Computed values

MgSc2GeO6 in P4/mmm by DFT (PBEsol) (remark: doubtful) => direction-averaged hole mass m_h (harmonic mean) 1.002 m_0
Zn4Se3S in P-43m by DFT (PBEsol) => average volume per atom 22 A^3/atom
ZrSi2C3 in P63mc by PBEsol+SOC => direction-averaged hole mass m_h (harmonic mean) 0.290 m_0
WNb2Mo3Co7 in R3m, +0.75% biaxial strain in the (11-20) plane by DFT (PBEsol) => DOS within ~0.4 eV of E_F 1.192 states/eV per atom, spin polarization near E_F -6.17 %, maximum local spin moment 0.998 μ_B, strain-induced change in total energy 2.361 meV/atom, average of the two in-plane principal stresses (tension taken as positive) 3.911 GPa
ordered In0.4Ga0.6P0.4As0.6 in Cm, +0.5% isotropic strain within the (010) plane by HSE06@PBE => calculated minimum direct band gap 1.125 eV
AuSn2Sb2 (gold tin antimonide) in Aea2, +1% isotropic strain within the (001) plane by SevenNet-0 (machine-learned potential) => average volume per atom 27 A^3/atom
CoAuSn8 in C222 by DFT (PBE) => calculated energy gap 0.0 eV
L21 Co2FeSi by RPBE => Fermi-surface average of v_F 3.193 10⁵ m/s, maximum local spin moment 2.795 μ_B; vs measured: ordered moment = 2.6 μB (L2_1 full Heusler, for Fe, 300 K, XMCD at L2)
ZrS2 (zirconium sulfide) in P2_1/c by DFT (PBEsol) => polycrystalline shear modulus in the Voigt-Reuss-Hill approximation 38.60 GPa, Hill-averaged Young's modulus 97.82 GPa, Poisson's ratio ν_H in the Hill approximation 0.267, longitudinal wave speed c_L in a polycrystal 5.297 km/s, polycrystalline shear wave velocity 2.987 km/s
ordered Zr0.5Ti0.5VN2 in P2/m, +2.4% isotropic strain within the (001) plane by DFT (PBEsol) (remark: doubtful) => calculated energy gap 0.0 eV
CuO (copper oxide) in Fm-3m by r2SCAN meta-GGA => DOS within ~0.4 eV of E_F 0.717 states/eV per atom
L12 LiAl3 by DFT (PBEsol) => DOS within ~0.2 eV of E_F 0.318 states/eV per atom, Fermi-surface average of v_F 11.95 10⁵ m/s
Al2ScInN4 in P2/m, +0.8% uniaxial strain along [001] by r2SCAN meta-GGA => strain-induced change in total energy 0.775 meV/atom, uniaxial stress σ (positive in tension) 3.268 GPa
Cd5ZnO6 (cadmium zinc oxide) in P-3m1, +4.5% (0001) biaxial strain, out-of-plane dimension fixed by CHGNet 0.3.0 (machine-learned potential) => strain-induced change in total energy 39.83 meV/atom, average of the two in-plane principal stresses (tension taken as positive) 10.45 GPa
C15 LaPt2 in Fd-3m by PET-MAD-S 1.6 (machine-learned potential) => compression modulus 128 GPa
Pt-Ni-Al compound PtNi3Al4 in P4/mmm, +2.4% (001) biaxial strain, out-of-plane dimension fixed by r2SCAN meta-GGA => electronic density of states at the Fermi level N(E_F) 0.415 states/eV per atom
W-Ag compound WAg in Pmma by PET-OMAD-S (machine-learned potential) => formation energy 0.6 eV atom⁻¹
CdBeSSe in P3m1 by vdW-DF-cx (remark: doubtful; without LO-TO splitting) => highest optical phonon frequency at Γ 327 cm^-1
Ag2PbAsI in P3m1, -0.75% isotropic strain within the (0001) plane by DFT (PBEsol) => cell length a 4.385 Å, cell length c 7.974 Å, crystal density 7.813 g cm⁻³, mean nearest-neighbour distance 2.715 Å, minimum first-shell coordination distance d_min of I 2.938 Å, distance from I to its farthest first-shell neighbor 3.581 Å
NbSSe in P-6m2, +1.5% isotropic strain within the (0001) plane by GFN1-xTB (tight binding) => DOS within ~0.4 eV of E_F 1.059 states/eV per atom, strain-induced change in total energy 3.087 meV/atom, average of the two in-plane principal stresses (tension taken as positive) 1.631 GPa
ordered In0.5Al0.5P in R3m, constrained to the GaAlP2 lattice by PBE+D3(BJ) => calculated minimum direct band gap 2.232 eV; vs measured: In0.5Al0.5P (zincblende random alloy, F-43m): smallest direct gap = 2.6 eV (film, low-temperature optical absorption)
Ni2SeO6 in P4_2/mnm by r2SCAN meta-GGA => magnetic moment per atom 0.2 Bohr magnetons per atom
BaSnZr2O6 (barium tin zirconium oxide) in Pmm2 by r2SCAN meta-GGA => electron band mass 0.85 m_0
LiNbO3-type MgSiO3, -0.8% strain applied along the [1-100] axis by rigid-ion Morse (force field) => softest optical mode frequency at q = 0 (negative if unstable) 202.8 cm^-1